Computed values

DFT (PBEsol) predicts that a (010) slab of Sn4Sr3Zn2 (C2/m) (9.3 Å thick film) has a calculated band gap of 0.00 eV. r2SCAN meta-GGA predicts that Al2Cu4ScTi (I4_1/amd) has a lattice parameter a of 6.077 Å, a unit-cell edge length c of 12.10 Å, a D_calc of 5.963 g/cm^3, a mean nearest-neighbour distance of 2.593 Å and a minimum atomic pair distance r_min of 2.574 Å. HSEsol predicts that a 2D sheet of diindium trisulfide (Cmc2_1) (1 ML) has an ionisation energy of 7.44 eV. HSE06 hybrid DFT predicts that ordered Sn0.5Si1.5GeC (Fmm2) has a density of states within about 0.4 eV of the Fermi energy of 0.215 states/eV per atom. PET-OMat-S (machine-learned potential) gives CuSrZn3 (Cmcm) a mean atomic volume of 20.1 Å³ per atom. DFT (PBEsol) predicts that neutral Bi_Ag in Ag2BiF8Sr (P-1) (supercell size: 36 atoms) has a density of states within about 0.4 eV of the Fermi energy of 0.457 states/eV per atom. HSE06+D3(BJ) predicts that In2SeS4 (C2/m) (remark: doubtful: it includes the strain energy of another functional's geometry) has an energy of mixing ΔE_mix (reference states: In2Se5 and In2S5, both in space group C2/m) of -70.69 meV per atom. TM gives Ni_Zn (14-fold site) in LaPd4Zn8 (C2/m) (1/16 substitution) (remark: doubtful: it includes the strain energy of another functional's geometry) a substitution energy E_sub of 0.43 eV. SOGGA gives Ta_Nb in Nb4RhTi4 (I4/mmm) (1/12 substitution) a density of states within about 0.4 eV of the Fermi energy of 1.361 states/eV per atom. r2SCAN meta-GGA predicts that CaMg2O8V2 (R3m) has a mean atomic volume of 11.9 Å³ per atom. HSE06 hybrid DFT predicts that the (110) surface of Tl2GeF6 (Fm-3m) (6.0 Å film) has an ionisation energy of 8.61 eV. HSE06 hybrid DFT predicts that a (10-11) slab of Au4Ga2In (R-3m) (10.9 Å thick film) has a calculated band gap of 0.00 eV. r2SCAN meta-GGA predicts that FeGa2MnRu4 (P4/mmm) (remark: doubtful: the average over energy may be far from the value at the Fermi level itself, and can even change the other way) has a spin polarization around the Fermi energy of 61.70 %. MS0 gives a (0001) slab of MoTa4 (R-3m) (9.4 Å thick film) a density of states within about 0.2 eV of the Fermi energy of 1.204 states/eV per atom. r2SCAN meta-GGA predicts that CsF6FeGa (P312) has a net spin moment of 0.44 μ_B/atom. r2SCAN meta-GGA gives AgAlCu2In3 (Amm2) an average distance between In and its 12 nearest neighbours of 3.091 Å. optB88-vdW predicts that HfVF6 (Fm-3m) has a highest spin magnetic moment among all atomic sites of 2.666 μB. SG4 predicts that Sc4CSe2S (Cmmm) has a mean atomic volume of 17.4 Å³ per atom. HSE12s predicts that Pd6TiY (Pmm2) has a density of states within about 0.4 eV of the Fermi energy of 0.340 states/eV per atom. DFT (PBEsol) gives Ta_Co in D019 Co3Mo (1/18 substitution) a density of states within about 0.4 eV of the Fermi energy of 1.072 states/eV per atom, a highest spin magnetic moment among all atomic sites of 0.000 μB and a spin polarization around the Fermi energy of -0.03 %. r2SCAN meta-GGA predicts that neutral V_Nb in MgNbPt2 (P4/mmm) (supercell size: 32 atoms) has a density of states within about 0.4 eV of the Fermi energy of 0.463 states/eV per atom. HSE06 hybrid DFT predicts that Li_V in CGaV2 (P6_3/mmc) (1/16 substitution) has a density of states within about 0.4 eV of the Fermi energy of 0.380 states/eV per atom. mBEEF gives NiRh (I4_1/amd) (remark: doubtful: a missing or small moment may come from starting with too little spin, or none) a density of states within about 0.2 eV of the Fermi energy of 1.429 states/eV per atom. r2SCAN meta-GGA predicts that Sb substituting for Hg (next to 1 Se and 3 Te) in Cd4Hg2Se3Te3 (P3m1) (1 in 6) has a lattice parameter a of 4.489 Å, a unit-cell edge length c of 22.42 Å, an avg. dopant–NN distance (4 neighbors) of 2.938 Å and a change in average atomic volume of 1.770 %. HSE06 hybrid DFT gives a (001) slab of Mo8TaW2 (C2/m) (5.9 Å thick film) a WF of 3.78 eV. DFT (PBEsol) gives Bi2Br2MgMnS4 (C2/m) (remark: not the ground state) a calculated largest energy gap near the Fermi level of 0.660 eV and a calculated ε(lowest unoccupied) − ε(highest occupied) of 0.660 eV. r2SCAN meta-GGA gives Ge substituting for Si in Sc2Rh5B2Si (P4/mbm) (1 in 4) a density of states within about 0.4 eV of the Fermi energy of 0.249 states/eV per atom. r2SCAN meta-GGA predicts that Nb_Cu in copper aluminium ditelluride (I-42d) (1/8 substitution) has a lattice parameter a of 6.116 Å, a unit-cell edge length c of 11.97 Å, an avg. dopant–NN distance (4 neighbors) of 2.777 Å and a change in average atomic volume of 2.036 %. HSE12s predicts that a (11-20) slab of C4Hf2SiZr (P3m1) (3.5 Å thick film) has a calculated band gap of 1.47 eV. r2SCAN meta-GGA predicts that a (100) slab of AuV8 (I4/mmm) (13.3 Å thick film) has a mean nearest-neighbour distance of 2.494 Å, a separation of the film's two opposite outermost atomic planes of 11.94 Å and a minimum atomic pair distance r_min of 2.346 Å. r²SCAN+rVV10 predicts that a sheet of P2WO8 has an ionisation energy of 10.06 eV. In experiments on Li2SnS3 (C2/c), the volume is 18.06 Å³/atom (296 K, diffraction). MACE-MPA-0+D3(BJ) (machine-learned potential) predicts that Li2SnS3 (Cmc21) has a mean atomic volume of 21.3 Å³ per atom.